First-principles data

Formula  Symmetry  System  observed  Functional  Remark  Result
CaPdNiP2  I-4m2  +3.6% uniaxial strain along [001]  -  PBEsol+DMFT  -  largest lasting moment of a d shell in the paramagnet 0.114 μB; largest instantaneous moment of a d shell 0.978 μB; mass enhancement of the quasiparticles 1.274
TaSr2NO3  #63  -  -  LDA  doubtful: it includes the strain energy of another functional's geometry  energy of formation -2.91 eV per atom
RbAgCaH4  I4mm  -  -  BLYP  -  lowest optical phonon at the zone centre (negative if imaginary) -496.9 cm⁻¹
SrMg2H6  P-31m  -  -  HISS  -  elastic constant C33 60.50 GPa; elastic constant C44 25.63 GPa; Poisson's ratio (Hill average) 0.257; longitudinal speed of sound in a polycrystal 5.927 km/s; transverse speed of sound in a polycrystal 3.391 km/s; elastic Debye temperature 477.9 K
Ti4Ru3Al  Pmmm  -  -  PET-OMat-S (machine-learned potential)  -  energy of formation -0.62 eV per atom
NiCuO2  #12  -0.5% biaxial strain parallel to (001)  -  r2SCAN  doubtful  lowest optical phonon at the zone centre (negative if imaginary) 145.4 cm⁻¹
VTiGe  #59  -  -  BEEF-vdW  doubtful: it includes the strain energy of another functional's geometry  energy of formation -0.53 eV per atom
β-Al2TiO5  Cmcm  +0.75% biaxial strain in the (100) plane  -  r2SCAN  -  longest distance from O to its first shell of neighbours 2.159 Å; strain normal to the (100) plane -0.630 %
Au2TiCaGe  #119  -  -  revTPSS  -  energy of formation -0.47 eV per atom
ZnCsAs  #12  at 4 gigapascals  -  PET-MAD-S 1.6+D3(BJ) (machine-learned potential)  -  volume 27.6 Å³ per atom
Sc4Se5S  Fdd2  -  -  r2SCAN  doubtful  mean electronic relative permittivity 8.220; long-wavelength refractive index (mean over directions) 2.867
MgP4  #14  at 7.5 gigapascals  MgP4 (CdP4 type, P21/c) at ambient pressure: density 2.56 g/cm³ (powder, directly measured density); MgP4 (P21/c): a = 5.144, b = 5.085, c = 7.526 Å (on the paper's own axes)  r2SCAN  -  lattice constant a 4.975 Å; lattice constant b 4.935 Å; lattice constant c 7.360 Å; density 2.761 g/cm³; mean distance to the nearest neighbour 2.223 Å; shortest distance from Mg to its first shell of neighbours 2.533 Å
MoTa3C4  #47  -  -  PBEsol  -  bulk modulus 346 GPa
Ca2PF  #59  +1% biaxial strain parallel to (001)  -  r2SCAN  -  volume 21.4 Å³ per atom
fct PtFe  -  -  ordered moment 2.8 μB (for Fe, by neutron diffraction, on a bulk sample)  SCAN  -  density of states within about 0.2 eV of the Fermi level 0.584 states/eV per atom; mean Fermi velocity 5.671 10⁵ m/s; spin polarisation near the Fermi level -52.94 %; largest spin moment on one atom 3.240 μB
AuRb2I  #166  -  -  GAM  -  volume 49.8 Å³ per atom